Simulation summary

compound  symmetry  system  functional  remark  result  experiment
YNaPb2S4  P2/m  -  r2SCAN50  -  computed E_g (direct) 4.071 eV  -
tetragonal RbMgCuTe₂  I4̄m2  -  DD-RSH-CAM  -  computed E_g (direct) 3.285 eV  -
hexagonal Ba₂TlPCl₂  P6̄m2  -0.75% axial strain in the [11̄00] direction  GW (G0W0@LDA)  -  computed E_g (direct) 1.420 eV  -
tetragonal HfPtO₄  I4₁md  -  B3PW91  -  computed E_g (direct) 3.078 eV  -
monoclinic Y₆ScInN₈  P2/m  -0.8% axial strain in the [100] direction  SCAN  -  computed E_g (direct) 0.905 eV  -
monoclinic Al₂Ge₂O₇  C2/c  -  revTPSS  -  computed E_g (direct) 3.811 eV  -
BeHg4Se5  I-4  +0.8% biaxial strain in the (100) plane  B1WC  doubtful: the gap is so narrow that the bands may be crossed or inverted  computed E_g (direct) 0.092 eV  -
corundum-type In2O3  R-3c  +2.25% shear strain between [1-100] and [11-20]  DFT-r2SCAN  -  computed E_g (direct) 1.776 eV  unstrained In2O3 (Ia-3): band gap 2.6 eV
monoclinic C₃H₅N₅  P2₁/c  under an applied pressure of 4 GPa  HSE06+D3(BJ)  -  computed E_g (direct) 4.797 eV  -
GeH3BCl5NSi  P21/m  -  HSE06+D3(BJ)  -  computed E_g (direct) 6.456 eV; directional harmonic mean hole mass ⟨1/m_h*⟩⁻¹ 2.472 m_e  -
monoclinic Ga₄NP₂As  Cm  -1.5% axial strain in the [001] direction  DFT-HSE06  -  computed E_g (direct) 0.562 eV  -
scheelite-type CaMoO4  I41/a  +1.6% biaxial strain in the (100) plane  DFT-r2SCAN  -  computed E_g (direct) 3.747 eV  unstrained CaMoO4 (I41/a): band gap 4.76 eV (single crystal, optical absorption edge)
tetragonal LiIn₅S₄Se₄  P4̄2m  [110] axis strained by +2%, remaining dimensions unchanged  DFT-HSE06  -  computed E_g (direct) 2.053 eV  -
tetragonal KTlCl₄  I4₁/a  biaxially strained by +4.5% in the (100) plane, cell otherwise fixed  HSE12  -  computed E_g (direct) 4.301 eV  -
Li2Ga2SiS6  Cc  -  DFT (LDA)  -  computed E_g (direct) 2.370 eV  -
tetragonal barium titanium selenide (BaTiSe₃)  I4/mcm  in the BaZrSe₃ lattice  DFT-HSE06  -  computed E_g (direct) 0.668 eV  unstrained BaTiSe3 (P31c): band gap 0.2 eV (lowest absorption edge in polarised infrared transmission)
monoclinic Mg₄CdSnS₆  P2/m  -  HSE12s  -  computed E_g (direct) 2.746 eV  -
CdSiO3  P21/c  +2% uniaxial strain along [010]  AM05  -  computed E_g (direct) 2.771 eV  unstrained CdSiO3 (P21/c): band gap 5.1 eV (powder, 10 K, synchrotron UV-VUV luminescence excitation edge)
orthorhombic CdInBr₃  Pnma  -  HSE06@PBE  -  computed E_g (direct) 2.990 eV  -
rhombohedral ZnHfO₃  R3̄  under an applied pressure of 6 GPa  LDA+U  -  computed E_g (direct) 4.617 eV  -
rhombohedral LiGaMn₂O₆  R3  (0001)-layered antiferromagnetic order  DFT-PBEsol  -  computed E_g (direct) 1.113 eV  -
C12H8AgN5O3  C2  -  MGGAC  -  computed E_g (direct) 2.064 eV  -
TiSeO5  C2/c  on the lattice of MnSeO5  DFT-HSE06  -  computed E_g (direct) 3.725 eV  -
monoclinic Cd₃Zn₃S₂Se₄  Pm  (001) biaxial strain, ε = +1.6%  GLLB-SC  -  computed E_g (direct) 1.665 eV  -